Computed values

rev-vdW-DF2 run on NbW3Se8 [Pm] finished: calculated bandgap energy = 0.0 eV
HSE06@PBE run on rhombohedral bismuth selenide, +0.8% (0001) biaxial strain finished: calculated bandgap energy = 0.5 eV [expt.: unstrained Bi2Se3 (rhombohedral, R-3m): band gap 0.3 eV (single crystal)]
RPBE run on MnFePd [No. 156] finished: calculated bandgap energy = 0.0 eV
DFT-PBE run on norsethite BaMgC2O6 [No. 167], under 4 GPa finished: calculated bandgap energy = 4.4 eV
DFT-PBE run on PbGa2O4 [Cc] finished: calculated bandgap energy = 3.4 eV
DFT-HSE06 run on In4AlSbAs6 [No. 21] finished: calculated bandgap energy = 0.0 eV
DFT-PBE run on PtSSe, isolated sheet, -0.8% equibiaxial in-plane strain finished: calculated bandgap energy = 1.6 eV
GW (G0W0@PBE) run on W3MoS2Se6 [Pm] finished: calculated bandgap energy = 1.1 eV
DFT-r2SCAN run on ZrTiSn2S8, sheet, +3% biaxial strain in its plane finished: calculated bandgap energy = 1.2 eV
B3LYP run on anatase titanium dioxide, -1.6% (100) biaxial strain finished: calculated bandgap energy = 3.8 eV [expt.: unstrained TiO2 (anatase, I41/amd): band gap 3.18 eV]
DFT-HSE06 run on H12CuSnN2O6 [No. 2], +3% (100) biaxial strain finished: calculated bandgap energy = 4.0 eV
DFT-PBEsol run on lithium scandium tetrafluoride [No. 166] finished: calculated bandgap energy = 6.0 eV
PBE0 run on thortveitite-type zinc pyrovanadate, -3.6% strain applied along the [100] axis finished: calculated bandgap energy = 4.1 eV
mBJ run on Al5B2N7 [No. 160], lattice fixed to that of Ga5B2N7 finished: calculated bandgap energy = 4.3 eV
PBE+SOC run on InAlAsSb [R3m] finished: calculated bandgap energy = 0.0 eV
HSE06@PBE run on GaYO3 [P3m1] finished: calculated bandgap energy = 2.9 eV
DFT-PBE run on InGaP2 [No. 160], lattice fixed to that of InGaAs2 finished: calculated bandgap energy = 0.0 eV [expt.: unstrained Ga0.5In0.5P (CuPt-ordered, R3m): band gap 1.85 eV (298 K, ordered alloy, smallest gap observed)]
DFT (LDA) run on barium iron niobate [No. 123] finished: calculated bandgap energy = 0.0 eV
DFT-PBE run on Be5Fe2Al4 [No. 12] finished: calculated bandgap energy = 0.0 eV
revPBE run on Sc2InN3 [I4/mmm] finished: calculated bandgap energy = 0.6 eV
PBE0 run on MgCd3S2Se2 [No. 156] finished: calculated bandgap energy = 2.6 eV
PBE0 run on SbGaS2Te [No. 44], under 2 GPa finished: calculated bandgap energy = 1.0 eV
GW (G0W0@PBE) run on AlGaN2 [No. 156] finished: calculated bandgap energy = 3.8 eV
optB86b-vdW run on Pb2ZrVS6 [No. 164] finished: calculated bandgap energy = 0.0 eV
DFT-HSE06 run on ZnHgSSe [No. 25] finished: calculated bandgap energy = 1.1 eV
r²SCANh run on berndtite (tin disulfide) [No. 164] finished: calculated bandgap energy = 2.1 eV [expt.: band gap 2.22 eV (CdI2 type, single crystal, 300 K, indirect, allowed transitions, optical absorption)]
DFT-PBEsol run on Ge3SiO8 [No. 5], +2% (001) biaxial strain finished: calculated bandgap energy = 3.7 eV
DFT-PBE run on Fe3CoNi2B6 [Amm2] finished: calculated bandgap energy = 0.0 eV
DFT-PBEsol run on silver antimony sulfide [No. 160] finished: calculated bandgap energy = 0.4 eV [expt.: AgSbS2 (miargyrite, monoclinic, Cc): band gap 1.72 eV (powder, diffuse reflectance spectroscopy)]
DFT-PBE run on ScNbSe2Te2, sheet finished: calculated bandgap energy = 0.0 eV
revPBE run on YGaAl2N4 [No. 156] finished: calculated bandgap energy = 1.9 eV
DFT-PBEsol run on Na6GeWO8 [No. 3] finished: calculated bandgap energy = 3.0 eV